Ba5Ru2O9Cl2 (P63/mmc): calculated and measured properties

### Volume
| source | value | notes |
|---|---|---|
| r2SCAN+rVV10 | 20.2 Å³/atom | calculated |
| r2SCAN meta-GGA | 20.53 Å³/atom | calculated |
| experiment | 20.60 Å³/atom | diffraction |